compound & space group & system & theory & remark & result & experiment \\
\hline
MgPd2Ag & Fm-3m & - & DFT (PBEsol) & - & B$_{0}$ 131 GPa & - \\
monoclinic RuMo$_{3}$ & P2$_{1}$/m & at 12 gigapascals & r2SCAN meta-GGA & - & V/N 15 Å³/atom & - \\
MgCdZn4O6 & P3 & - & DD-RSH-CAM & - & theoretical E$_{g}$^dir 3.562 eV & - \\
Rb3TaTe4 & I-43m & +2.4% biaxial strain in the (001) plane & MS1 & - & average electron effective mass 0.88 mₑ & - \\
C6H4INO & P21 & - & GAM & - & average electron effective mass 2.97 mₑ & - \\
CeNiAl & P-62m & - & AM05 & - & theoretical energy band gap 0.0 eV & - \\
rock-salt YbAs & - & - & HSE06 hybrid DFT & without LO-TO splitting & ω$_{max}$(Γ) 163 cm⁻¹ & - \\
tetragonal SrVNiAs$_{2}$ & I$\bar{4}$m2 & - & r2SCAN meta-GGA & without LO-TO splitting & ω$_{max}$(Γ) 317 cm⁻¹ & - \\
CrAsSiO & Pmma & - & DFT-LDA & doubtful: it includes the strain energy of another functional's geometry & E$_{form}$ -0.6 eV/atom & - \\
BeCu2GeTe4 & I-4 & - & PET-OMAD-S+D3(BJ) (machine-learned potential) & - & isotropic shear modulus μ (Hill approximation) 27.30 GPa; Young's modulus (Voigt–Reuss–Hill average) 71.56 GPa; elastic stiffness constant C$_{11}$ 86.52 GPa; elastic stiffness constant C$_{12}$ 52.06 GPa; elastic stiffness constant C$_{13}$ 51.45 GPa; elastic stiffness constant C$_{33}$ 84.10 GPa & - \\
K4Au2PBi & Amm2 & -1% uniaxial strain along [100] & r2SCAN meta-GGA & - & strain energy per atom 0.142 meV atom⁻¹; stress along the uniaxial loading direction (positive for tension) -0.122 GPa & - \\
hcp Nb & - & - & HISS & - & V/N 18 Å³/atom & Nb (Im-3m): volume = 18.56 Å³/atom (diffraction) \\